Calculated properties

NaCl-type strontium sulfide, under 2 GPa pressure
functional: GW (G₀W₀@PBE)
calculated band gap: 4.0 eV
lab value: SrS (rock salt, Fm-3m) at ambient pressure: band gap 4.3 eV (indirect)

trigonal Ca1 Cd2 P2 (P3̄m1, #164)
functional: PBE0@PBE
calculated band gap: 2.3 eV
lab value: band gap 1.58 eV (powder, photoluminescence)

zinc blende cadmium sulfide, biaxially strained by +4.5% in the (001) plane
functional: GW (G₀W₀@PBE)
calculated band gap: 1.7 eV
lab value: unstrained CdS (sphalerite, F-43m): band gap 2.42 eV (298 K)

cubic beryllium telluride (F4̄3m, #216)
functional: PBE+SOC
calculated band gap: 1.6 eV
lab value: band gap 2.8 eV

rhombohedral zinc silicon nitride (R3m, #160)
functional: GW (G₀W₀@PBE)
calculated band gap: 2.0 eV

ZnTe (F-43m), -1.2% biaxial strain in the (001) plane
functional: LAK
calculated band gap: 1.8 eV
lab value: unstrained ZnTe (F-43m): band gap 2.26 eV

2H-SnS2 (P-3m1)
functional: LDA (VWN)
calculated band gap: 1.0 eV
lab value: band gap 2.22 eV (CdI2 type, single crystal, 300 K, indirect, allowed transitions, optical absorption)

B11 ZrAg (P4/nmm, #129), uniaxial strain ε = +2.4% along [110]
functional: LDA (VWN)
calculated band gap: 0.0 eV

zinc blende indium phosphide, under 4 GPa pressure
functional: HSE06@PBE
calculated band gap: 1.7 eV
lab value: InP (cubic (-43m), F-43m) at ambient pressure: band gap 1.35 eV

trigonal ordered Ga₀.₅Al₀.₅N (P3m1, #156), (0001)-plane biaxial strain: +3%, cell clamped out of plane
functional: DFT (LDA)
calculated band gap: 2.4 eV

D022 tantalum trialuminide, under 3 GPa pressure
functional: DFT-r2SCAN
calculated band gap: 0.0 eV
lab value: TaAl3 (I4/mmm) at ambient pressure: band gap 0 eV (metallic, no gap)

cubic lutetium dihydride (Fm3̄m, #225), using the LaH₂ cell parameters
functional: DFT-PBEsol
calculated band gap: 0.0 eV
lab value: unstrained LuH2 (cubic fluorite, Fm-3m): band gap 0 eV (metallic, no gap)

zinc blende Si₀.₅Ge₀.₅ (F4̄3m, #216), biaxially strained by -1.6% in the (001) plane
functional: B3LYP
calculated band gap: 1.6 eV
lab value: Si0.5Ge0.5 (alloy, amorphous): optical gap 1.43 eV (film, hydrogenated a-Si,Ge:H, about 50 at.% Ge, magnetron sputtered, Tauc plot)

zinc blende cadmium telluride (F4̄3m, #216)
functional: HSE06+D3(BJ)
calculated band gap: 1.6 eV
lab value: band gap 1.45 eV (bulk)

Al4AsP3 (P-4m2)
functional: PBE0
calculated band gap: 2.8 eV

w-BN (P63mc)
functional: HSE06@PBE
calculated band gap: 6.6 eV
lab value: BN (hexagonal, P63/mmc): band gap 5.9 eV (direct)

galena (PbS) (Fm-3m)
functional: HSE06@PBE
calculated band gap: 0.6 eV
lab value: band gap 0.4 eV (298 K)

tetragonal Ge1 Li2 N2 (I4/mmm, #139)
functional: GW (G₀W₀@PBE)
calculated band gap: 2.6 eV

KTaO3 (Pm-3m), -2% biaxial strain in the (001) plane
functional: DFT-PBE
calculated band gap: 2.1 eV
lab value: unstrained KTaO3 (Pm-3m): band gap 3.5 eV (powder, diffuse reflectance)

A15 V₃Sb
functional: rev-vdW-DF2
calculated band gap: 0.0 eV
lab value: band gap 0 eV (A15, a metal, no gap)

beta-BaCu₂S₂
functional: MS2
calculated band gap: 0.5 eV
lab value: BaCu2S2 (phase not stated): band gap 2.3 eV

trigonal C2 Ta3 V1 (P3m1, #156)
functional: DFT-PBEsol
calculated band gap: 0.0 eV

orthorhombic Mo1 Ti1 (Cmme, #67)
functional: DFT-PBE
calculated band gap: 0.0 eV

MgZnSe2 (R-3m)
functional: DFT-PBE
calculated band gap: 0.4 eV